rhombohedral CdAl4As4S (R3m)
functional: r2SCAN
mean linear thermal expansion at 300 K in the full quasi-harmonic approximation by r2SCAN: 4.7 10⁻⁶/K
share of the positive part of the expansion at 300 K that modes with a negative Grüneisen parameter cancel, by r2SCAN: 23 %

rhombohedral Ga6MoO12 (R-3)
functional: r2SCAN
mean linear thermal expansion at 300 K in the full quasi-harmonic approximation by r2SCAN: 11.8 10⁻⁶/K
share of the positive part of the expansion at 300 K that modes with a negative Grüneisen parameter cancel, by r2SCAN: 0.00 %

alpha-magnesium orthosilicate
functional: r2SCAN
mean linear thermal expansion at 300 K in the full quasi-harmonic approximation by r2SCAN: 9.4 10⁻⁶/K
share of the positive part of the expansion at 300 K that modes with a negative Grüneisen parameter cancel, by r2SCAN: 0.00 %
lab value: linear thermal expansion coefficient 9.8 10⁻⁶/K (forsterite, ceramic, mean up to 200 C)

alpha-zinc orthovanadate
functional: r2SCAN
mean linear thermal expansion at 300 K in the full quasi-harmonic approximation by r2SCAN: 11.2 10⁻⁶/K
share of the positive part of the expansion at 300 K that modes with a negative Grüneisen parameter cancel, by r2SCAN: 0.00 %
lab value: linear thermal expansion coefficient 18.1 10⁻⁶/K (298 to 873 K, mean coefficient)

orthorhombic ScHf2N3 (Immm)
functional: r2SCAN
mean linear thermal expansion at 300 K in the full quasi-harmonic approximation by r2SCAN: 6.7 10⁻⁶/K
share of the positive part of the expansion at 300 K that modes with a negative Grüneisen parameter cancel, by r2SCAN: 0.00 %

trigonal Cu2Al3 (P-3m1)
functional: r2SCAN
mean linear thermal expansion at 300 K in the full quasi-harmonic approximation by r2SCAN: 15.1 10⁻⁶/K
share of the positive part of the expansion at 300 K that modes with a negative Grüneisen parameter cancel, by r2SCAN: 0.00 %

triclinic Al2Sn4O11 (P-1)
functional: r2SCAN+rVV10
mean linear thermal expansion at 300 K in the full quasi-harmonic approximation by r2SCAN: 2.7 10⁻⁶/K
share of the positive part of the expansion at 300 K that modes with a negative Grüneisen parameter cancel, by r2SCAN: 17 %

cubic MgTi3N4 (Pm-3m)
functional: r2SCAN
mean linear thermal expansion at 300 K in the full quasi-harmonic approximation by r2SCAN: 8.6 10⁻⁶/K
share of the positive part of the expansion at 300 K that modes with a negative Grüneisen parameter cancel, by r2SCAN: 0.00 %